Simulation summary

* ZrPt₂SSe₅ [Cm, monoclinic]: HSE06+D3 ρ 7.461 g/cm^3, average nearest-neighbor distance ⟨d_NN⟩ 2.495 angstrom, length of lattice vector a 18.44 angstrom, b-axis lattice constant 3.695 angstrom, lattice constant c 5.936 angstrom, angle β between the conventional lattice vectors a and c 91.78 deg
* NbTiN [P4/nmm, tetragonal], keeping the NbCrN lattice: MACE-MPA-0 (machine-learned potential) B_0 397 GPa
* MnNi₆In [P4/mmm, tetragonal]: WC computed E_gap 0.00 eV
* CsMnSb [P4/nmm]: vdW-DF-C09 (remark: doubtful) electron band mass 1.33 m_e
* TaWCo₆ [Pmm2, orthorhombic]: PBEsol+DMFT maximum dynamically screened moment of a d shell in the paramagnetic state 0.350 Bohr magnetons, largest instantaneous d-shell magnetic moment 1.466 Bohr magnetons, QP mass enhancement 1.537
* Hf₂TiSiO₈ [P2/m, monoclinic]: MACE-MPA-0 (machine-learned potential) ΔE_f -3.24 eV/atom
* La₄IrO₇ [C2/m, monoclinic], [010] axis strained uniaxially by -3%: DFT-PBEsol computed E_gap 0.00 eV
* LaCrCl2F4 [I4/mmm], spins alternating (001) planes: DFT-HSE06 max. atomic spin moment m_s 2.875 Bohr magnetons
* Cs2MnBr4 [I4/mmm]: DFT-HSE06 (remark: not the ground state) B_0 15 GPa
* Mo4IrRhCu2 [P4/mmm]: PET-OMat-S (machine-learned potential) V/N 14.3 Å³/atom
* Ta3Cu2 [I4/mmm]: DFT-PBEsol elastic constant C33 304.1 GPa, elastic constant C44 81.65 GPa, Poisson's ratio from the Hill-averaged bulk and shear moduli 0.337, polycrystalline longitudinal sound velocity 4.498 km/s, v_t (polycrystal) 2.230 km/s, Debye temperature Θ_D from the average sound velocity 300.1 K
* Ta₄AlSn [I422, tetragonal], keeping the Ta₄AlGe lattice: DFT-r2SCAN computed E_gap 0.00 eV
* BaLaO [P4/nmm, tetragonal]: MS-B86bl density of states within about 0.2 eV of the Fermi energy 1.220 states/eV per atom
* Tl₄WO₅ [I4, tetragonal]: DFT-r2SCAN electron band mass 0.36 m_e
* Pd₂CuGa [P4/mmm, tetragonal]: PET-OMat-S (machine-learned potential) elastic constant C44 72.02 GPa, Poisson's ratio from the Hill-averaged bulk and shear moduli 0.333, polycrystalline longitudinal sound velocity 4.684 km/s, v_t (polycrystal) 2.345 km/s, Debye temperature Θ_D from the average sound velocity 323.6 K
* HfSn₃Se₈, 2D sheet: DFT-HSE06 ionisation energy 6.30 eV
* PbCdSeTe [P2/m, monoclinic]: DFT-HSE06 computed E_gap 0.24 eV
* KBaAs [P-62m, hexagonal]: DFT-PBEsol ΔE_f -0.73 eV/atom
* TiVCSi [P-3m1], -1.6% uniaxial strain along [0001]: DFT-PBEsol V/N 11.7 Å³/atom
* Ga₂Al₄N₃As₃ [Cm, monoclinic], [010] axis strained uniaxially by +2%: DFT-PBEsol density of states within about 0.4 eV of the Fermi energy 0.112 states/eV per atom, E_strain 2.603 meV per atom, axial stress under uniaxial loading (tensile positive) 2.446 GPa
* SnO2 [Fd-3m], +3% shear strain between [110] and [001]: DFT-r2SCAN computed E_gap 2.49 eV [measured: SnO2 (P42/mnm): band gap 3.7 eV (n-type)]
* GeSb₂Se₂Te₂ [R-3m, rhombohedral], at p = 1 GPa: DFT-r2SCAN ΔV/V_0 -1.758 %
* Ga4B3As7 [R3m], +2% biaxial strain in the (0001) plane: evGW0@r2SCAN computed E_gap 0.85 eV
* C32H30O8S2 [P-1]: rVV10 length of lattice vector a 5.021 angstrom, b-axis lattice constant 10.40 angstrom, lattice constant c 13.40 angstrom, ρ 1.474 g/cm^3, average nearest-neighbor distance ⟨d_NN⟩ 1.164 angstrom, shortest C nearest-neighbour distance 1.087 angstrom [measured: a = 5.055, b = 10.551, c = 13.479 Å (single crystal, 100 K, single-crystal X-ray diffraction, on the paper's own axes)]
* HfSnS₂Te₂ [Imma, orthorhombic], +2.4% (001) biaxial strain, out-of-plane dimension fixed: rev-vdW-DF2 density of states within about 0.4 eV of the Fermi energy 0.397 states/eV per atom, E_strain 7.272 meV per atom, average in-plane stress (tensile positive) 1.565 GPa
* Sc₂As₂Se₃Te₃ [Pm, monoclinic], at p = 4 GPa: evGW0@r2SCAN computed E_g (direct) 0.616 eV
* Pd₃Pb₄ [R-3m, rhombohedral]: optB88-vdW (remark: doubtful: it includes the strain energy of another functional's geometry) ΔE_f -0.13 eV/atom
* Y₄In₂O [P2₁/m, monoclinic]: DFT-PBEsol V/N 25.4 Å³/atom
* Pu₂O₂Te [P-3m1, trigonal]: DFT-PBEsol wavenumber of the lowest-lying optical phonon at the Brillouin zone centre (negative if imaginary) 81.11 1/cm
* Sn2HgS3 [I4/mmm]: DFT (LDA) (remark: without LO-TO splitting) highest optical phonon frequency at Γ 194 1/cm
* MgZnS₂ [P-4m2, tetragonal], (001) in-plane biaxial strain of +1.5%: vdW-DF3-opt2 (remark: without LO-TO splitting) highest optical phonon frequency at Γ 349 1/cm
* RuCu₃Al₆ [P3m1, trigonal]: mBEEF density of states within about 0.2 eV of the Fermi energy 0.197 states/eV per atom